Computed values

r²SCAN+rVV10 run on orthorhombic Nb₃S₄ (No. 58) finished: density = 5.52 g/cm³, energy above competing phases = 35 meV/atom, cohesive energy = 5.94 eV/atom, states at Fermi level = 0.34 per eV per atom
r²SCAN+rVV10 run on beta-Ag2Te (P21/c) finished: density = 8.24 g/cm³, energy above competing phases = 34 meV/atom, cohesive energy = 3.00 eV/atom, states at Fermi level = 0.00 per eV per atom [experiment: density = 8.5 g/cm³ (hessite), cohesive energy = 2.82 eV per atom (heats of formation)]
r²SCAN+rVV10 run on tetragonal TiTaV₂O₉I (No. 85) finished: density = 4.58 g/cm³, energy above competing phases = 72 meV/atom, cohesive energy = 6.23 eV/atom
r2SCAN run on hexagonal LiBaAs (No. 187) finished: volume = 27.2 Å³/atom
r²SCAN+rVV10 run on LiAs3O8 (C2/c) finished: volume = 9.0 Å³/atom
r2SCAN run on (021) β-Li₃TaO₄ surface finished: surface energy = 0.88 J/m2
r2SCAN run on (101̄0) hexagonal ScAlHf₂N₂ surface (No. 194) finished: work function = 3.52 eV
r2SCAN run on tetragonal Nd₂MgGe₂ (No. 127) finished: formation energy = -0.86 eV/atom
r2SCAN run on rhombohedral Na₃Dy₄CuPd₂₄O₃₂ (No. 146) finished: volume = 11.9 Å³/atom
HSE06 run on cubic Cs₂Mg₂(SO₄)₃ (No. 198) finished: theoretical band gap = 7.90 eV
HSE06 run on orthorhombic InAlO₃ (No. 62) finished: theoretical band gap = 4.40 eV
r2SCAN run on monoclinic AlWO₄ (No. 12) finished: volume = 9.9 Å³/atom [experiment: volume = 9.78 Å³/atom (diffraction)]
r2SCAN run on cubic HfPt₂ (No. 225) finished: magnetic moment = 0.00 μB/atom
DD-r²SCANH run on monoclinic Si₆C₆H₇ (No. 9) finished: excess of the least direct gap over the band gap by DD-r2SCANH = 0.13 eV
RPBE run on (001) orthorhombic Mn₂Ir₃Ga₂ surface (No. 71), slab: large finished: adsorption energy of H by RPBE = 0.03 eV
r²SCANh run on triclinic CaY₇Mn₇ThO₂₄ (No. 1) finished: theoretical band gap = 1.21 eV
r2SCAN run on tetragonal MgMo₃ (No. 129) finished: volume = 16.8 Å³/atom
r²SCAN+rVV10 run on monoclinic YSiTe₃ (No. 14) finished: magnetic moment = 0.00 μB/atom
the study of adsorption in HSE06+D4 (starting from r²SCAN's structures) run on (011̄1) A-Nd₂O₃ surface finished: adsorption energy of C by HSE06+D4 = 4.89 eV
r2SCAN run on (011̄) triclinic Bi₁₂RhTa₂TcO₂₈ surface (No. 1) (remark: may be polar) finished: surface energy = 0.57 J/m2
r²SCAN+rVV10 run on hexagonal MoTeSe (No. 187) finished: shear modulus = 33 GPa, Young's modulus = 79 GPa
r2SCAN run on monoclinic Ti₄Ge₃Si (No. 11) finished: density = 5.81 g/cm³, energy above competing phases = 32 meV/atom, cohesive energy = 5.04 eV/atom, states at Fermi level = 0.22 per eV per atom
r2SCAN run on monoclinic Er₂SiO₅ (No. 14) finished: bulk modulus = 147 GPa
r2SCAN run on orthorhombic Rb₂MgAu₉ (No. 25) finished: density = 12.25 g/cm³, energy above competing phases = 57 meV/atom, cohesive energy = 3.10 eV/atom, states at Fermi level = 0.27 per eV per atom
r2SCAN run on (101̄4) rhombohedral Sc₃InO₆ surface (No. 146) finished: surface energy = 1.61 J/m2
HSE06 run on monoclinic GdBiV₅O₁₄(AsO₄) (No. 5) finished: theoretical band gap = 3.96 eV
r²SCAN's bands and phonons, by Fröhlich's formula run on rhombohedral Al₄B₆O₁₅ (No. 146) finished: Fröhlich coupling α of the more strongly coupled carrier, with r2SCAN's phonons = 5.3
r²SCANh run on orthorhombic Mg₃AsN (No. 74) finished: volume = 14.8 Å³/atom
r2SCAN run on Cd2AlPaO6 (P21/c) finished: volume = 12.1 Å³/atom
HSE06 run on tetragonal Ca₅Y₂O₇ (No. 139) finished: volume = 13.7 Å³/atom
HSE06 run on In4AlAs5 (R3m) finished: theoretical band gap = 0.68 eV
r²SCANh run on monoclinic Cu₅InSi₂Se₈ (No. 5) finished: volume = 21.6 Å³/atom